Calculated properties

Compound & Space group & Case & experiment & Functional & Remark & Maximum zone-center phonon frequency (no LO-TO splitting) [1/cm] \\
\hline
LiNbO3-type magnesium metastannate & - & -3% uniaxial strain along [0001], other dimensions held & - & DFT-PBE & doubtful; without LO-TO splitting & 638 \\
Al4CuRh & Cmmm, #65 & - & - & DFT-PBE & without LO-TO splitting & 367 \\
GeSi7 & Pmm2, #25 & - & - & GFN1-xTB (tight binding) & without LO-TO splitting & 441 \\
CsCl & Pm-3m & -3% biaxial strain in the (110) plane & CsCl (Pm-3m): highest zone-centre phonon 101 cm⁻¹ (film, far-infrared transmission) & AM05 & without LO-TO splitting & 114 \\
NbTa2P3 & Pmc21, #26 & - & - & MACE-MPA-0 (machine-learned potential) & without LO-TO splitting & 389 \\
GaInP2 & R3m, #160 & on the lattice of InGaAs2 & unstrained GaInP2 (alloy, F-43m): highest zone-centre phonon 372 cm⁻¹ (infrared transmission) & DFT-PBEsol & without LO-TO splitting & 299 \\
rock-salt TiC & Fm-3m & at 2.5 GPa & - & DFT-PBEsol & without LO-TO splitting & 550 \\
Mg2Zn2OF6 & Pmmn & - & - & SevenNet-l3i5 (machine-learned potential) & without LO-TO splitting & 581 \\
MgSeO4 & Cmcm & - & - & DFT-PBEsol & without LO-TO splitting & 933 \\
TiNi2Zn & Pmmm & - & - & PET-OMat-S (machine-learned potential) & without LO-TO splitting & 290 \\
Ga2AlP2As & P3m1 & - & - & GFN1-xTB (tight binding) & without LO-TO splitting & 374 \\
β-Li3PO4 & Pmn21 & +1.5% biaxial strain in the (100) plane & unstrained Li3PO4 (Pmn21): highest zone-centre phonon 1093 cm⁻¹ (powder, infrared absorption) & DFT-PBE & without LO-TO splitting & 996 \\
BAlN2 & P3m1, #156 & - & - & PBE+rVV10L & without LO-TO splitting & 1006 \\
TaAl3 & Cmmm & - & - & EAM (force field) & doubtful: it relaxed to a cell whose proportions differ from the given one's by over 8%; without LO-TO splitting & 285 \\
InLiPCl & R3m, #160 & at 4 GPa & - & PBE+D3(BJ) & without LO-TO splitting & 317 \\
InSc2N3 & Immm, #71 & at 4 GPa & - & DFT-PBE & without LO-TO splitting & 547 \\